Simulation summary

At the MACE-MPA-0 (machine-learned potential) level, rhombohedral NiB<sub>4</sub> (R-3m) (-2% biaxial strain parallel to (0001)) (remark: without LO-TO splitting) shows a highest optical phonon frequency at Γ of 741 cm-1.
Experimentally, VO2 (P42/mnm) has a volume of 9.77 Å³/atom (diffraction). At the PET-OMat-S (machine-learned potential) level, rutile VO2 (P42/mnm) (remark: doubtful: it relaxed to a cell whose proportions differ from the given one's by over 8%) shows a volume per atom of 10.3 A^3/atom.